Computed values

Calculations on TaFeRhZn (space group F-43m, #216) with MACE-MPA-0 (machine-learned potential) yield an average volume per atom of 14.0 A^3/atom. Calculations on Hg2InSe (space group C2/m) with PBEsol yield an average volume per atom of 27.4 A^3/atom. With r2SCAN, we obtain for ordered Ga2.5Al0.5NAs2 (space group Cm, #8) an average volume per atom of 18.4 A^3/atom. Calculations on ordered Ba0.5Sr0.5Se0.75Te0.25 (space group I4/mmm, #139) with r2SCAN yield an average volume per atom of 35.9 A^3/atom. Calculations on MgNi2Cu3 (space group R-3m, #166) with PBEsol yield an average volume per atom of 11.7 A^3/atom. With PBEsol, we obtain for ZnV2O6 (space group Amm2) an average volume per atom of 14.8 A^3/atom. In experiments on ZnV2O6 (C2), the volume is 11.07 Å³/atom (diffraction). Calculations on La8AgSn2 (space group C2/m) with r²SCAN+rVV10 yield an average volume per atom of 32.5 A^3/atom. With r2SCAN, we obtain for In5AlP6 (space group R3, #146) an average volume per atom of 24.7 A^3/atom. With PBEsol, we obtain for DyIr2Si2 (space group I4/mmm) an average volume per atom of 16.2 A^3/atom. With HSE06, we obtain for ordered Ag2Zn0.5Cd0.5SiS2Se2 (space group P1, #1) an average volume per atom of 23.3 A^3/atom. Calculations on TiPt3 (space group I4/mmm, #139) with PET-OMAD-S (machine-learned potential) yield an average volume per atom of 14.9 A^3/atom. When TiPt3 (P-3m1) is measured, the volume is 14.61 Å³/atom (diffraction). With EAM (force field), we obtain for Ti4FePd3 (space group P4/mmm) an average volume per atom of 16.0 A^3/atom. With PBEsol, we obtain for CuAl2Ru2 (space group P4/m, #83) an average volume per atom of 13.1 A^3/atom. With PBEsol, we obtain for LaZrSi (space group P4/nmm, #129) an average volume per atom of 24.0 A^3/atom. With r2SCAN, we obtain for Mg3RuPd2Ge3 (space group P-62m, #189) an average volume per atom of 16.1 A^3/atom. Calculations on ScTiCu4In2 (space group P4/mmm, #123) with PET-OMat-S (machine-learned potential) yield an average volume per atom of 16.7 A^3/atom. Calculations on K2NiF6 (space group Fm-3m, #225) with r2SCAN yield an average volume per atom of 14.4 A^3/atom. With MACE-MPA-0+D3(BJ) (machine-learned potential), we obtain for CaMgP2Se6 (space group R3, #146) an average volume per atom of 24.6 A^3/atom. Calculations on SrCa2Zn2 (space group I4/mmm, #139) with r2SCAN yield an average volume per atom of 31.7 A^3/atom. Calculations on Sc8Pd4AgHgIn2 (space group P2/m, #10) with PBEsol yield an average volume per atom of 19.2 A^3/atom. With PET-MAD-S 1.6 (machine-learned potential), we obtain for RaCd2As2 (space group P-3m1) an average volume per atom of 29.1 A^3/atom. Calculations on Mo2Al (space group P-3m1, #164) with r2SCAN yield an average volume per atom of 15.3 A^3/atom. Calculations on ordered Hf1.5Zr0.5BiP (space group P3m1, #156) with PET-OMAD-S (machine-learned potential) yield an average volume per atom of 20.9 A^3/atom. With HSE06, we obtain for ZrGeO4 (space group P4/nbm, #125) an average volume per atom of 10.2 A^3/atom. In the lab, ZrGeO4 (I41/a) shows a volume of 10.41 Å³/atom (diffraction). With PET-OMat-S (machine-learned potential), we obtain for YCu4Al2 (space group I4/mmm, #139) an average volume per atom of 15.0 A^3/atom. With MACE-MPA-0 (machine-learned potential), we obtain for ZrNbAlC (space group P-3m1, #164) an average volume per atom of 15.9 A^3/atom. With r2SCAN, we obtain for AgCu2 (space group I4/mmm, #139) an average volume per atom of 13.4 A^3/atom. With HSE06, we obtain for ordered Ga0.5Al0.5P0.25Sb0.75 (space group Cm, #8) an average volume per atom of 26.7 A^3/atom. With SOGGA, we obtain for ZrTiC (space group C2/m, #12) an average volume per atom of 14.7 A^3/atom. With PET-OMat-S+D3(BJ) (machine-learned potential), we obtain for KCaBr3 (space group R-3, #148) an average volume per atom of 35.3 A^3/atom. With r2SCAN, we obtain for Ta4Co3IrGe4 (space group R3m, #160) an average volume per atom of 16.7 A^3/atom. Calculations on Ti3Ir2NiGa3 (space group P-62m, #189) with r2SCAN yield an average volume per atom of 14.5 A^3/atom.